Computed values

Calculations on gallium substituting for silicon (Ga_Si) in α-cristobalite O2Si (#92) (1 in 8) with PBEsol yield a largest local spin magnetic moment μ_spin of 0.120 μB.

Calculations on ThCr2Si2-type As2BaCo2 (#139) with PBE yield a cell volume per atom of 20.0 Å³/atom.

With HSE06@PBE, we obtain for a (010)-oriented surface of GeO6Te2 (#14) (6.9 Å film) a calculated minimum vertical band gap of 3.775 eV.

Calculations on a (11-20)-oriented surface of CHf2N (#166) (4.8 Å film) with PET-OMat-S (machine-learned potential) yield a surface energy σ of 3.20 J/m².

Calculations on a (0001)-oriented surface of GeSb2Se2Te2 (#166) (13.0 Å film) with PBE yield a calculated minimum vertical band gap of 0.619 eV.

Calculations on a neutral B vacancy (site 1 of 3) in LaBN2 (P-1) (24-atom cell, from the pure elements) with PBE (remark: doubtful: it includes the strain energy of another functional's geometry) yield an energy of formation of 5.38 eV.

With PBE+D3, we obtain for a (001)-oriented surface of GeO4Si (#4) (14.1 Å film) (remark: doubtful: it includes the strain energy of another functional's geometry) a surface energy σ of 1.53 J/m².

With MACE-MPA-0 (machine-learned potential), we obtain for a (11-20)-oriented surface of As2Ga5P3 (#160) (5.9 Å film) a surface energy σ of 0.66 J/m².

Calculations on neutral interstitial oxygen (O_i) in Al3AsPSb (#8) (36-atom cell) with PBEsol yield a largest displacement of a host atom of 0.439 angstrom.

With PBE0@PBE, we obtain for MoTe4W (#8) a calculated minimum vertical band gap of 2.135 eV.

With PBE+D3(BJ), we obtain for a sheet of BrInSb2Se4 (#12) (2 layers) a calculated Eg of 1.15 eV. Experiment gives bulk BrInSb2Se4 (C2/m) a band gap of 1.35 eV (UV-vis diffuse reflectance).

Calculations on Zr3N2 (R-3c) with LDA yield a calculated Eg of 0.00 eV.

Calculations on a (100)-oriented surface of CoH3Zr (#63) (7.1 Å film) with PBE yield a vertical distance between the film's topmost and bottommost nuclei of 5.808 angstrom and a minimum interatomic distance of 1.606 angstrom.

Calculations on the (11-20) surface of AgAuCuSn (P3m1) (4.2 Å film) with PBE+D3 (remark: doubtful: it includes the strain energy of another functional's geometry) yield a surface energy σ of 1.11 J/m².

Calculations on a sheet of tetragonal OSn (4 layers) with LDA yield an electron affinity χ of 4.20 eV. In experiments on OSn (P4/nmm), the electron affinity is 3.8 eV (printed film about 4 nm thick, UPS).

With r2SCAN, we obtain for the (001) surface of In (I-43d) (5.6 Å film) a mean distance to the closest neighbouring atom of 3.048 angstrom, a vertical distance between the film's topmost and bottommost nuclei of 4.776 angstrom and a minimum interatomic distance of 3.031 angstrom.

Calculations on a sheet of S2Sc2Se with PBEsol yield an ionisation energy of 6.45 eV.

Calculations on S8Sn2TiZr (#12) with PET-OMat-S (machine-learned potential) yield a G_Hill of 24.08 GPa, a Young's modulus E in the Hill approximation of 59.57 GPa, a maximum phonon frequency at Γ (simulation cell) of 326.3 cm-1 and an enthalpy of mixing ΔH_mix from the R-3m end members TiSn3S8 and TiZr3S8 of 30.55 meV atom⁻¹.

Calculations on a (11-20)-oriented surface of SSe2TeZn4 (#156) (10.0 Å film) with HSE06@PBE yield an electron affinity χ of 3.31 eV.

Calculations on AsGa3Sb2 (#156) with LDA yield a DOS within ~0.4 eV of EF of 0.064 states/eV per atom.

Calculations on a neutral Ag-on-La antisite in LaAgO2 (R-3m) (28-atom cell, from the pure elements) with SevenNet-l3i5 (machine-learned potential) yield an energy of formation of 9.61 eV.

With r2SCAN, we obtain for a (100)-oriented surface of B11 AgTi (7.2 Å film) (remark: doubtful: it includes the strain energy of another functional's geometry) a surface energy σ of 1.79 J/m².

With HSE06, we obtain for a (11-20)-oriented surface of Al2AsP (#160) (7.9 Å film) an electron affinity χ of 4.11 eV.

Calculations on a (11-20)-oriented surface of CoMn (#187) (8.5 Å film) with PBEsol (remark: doubtful) yield a surface energy σ of 3.84 J/m².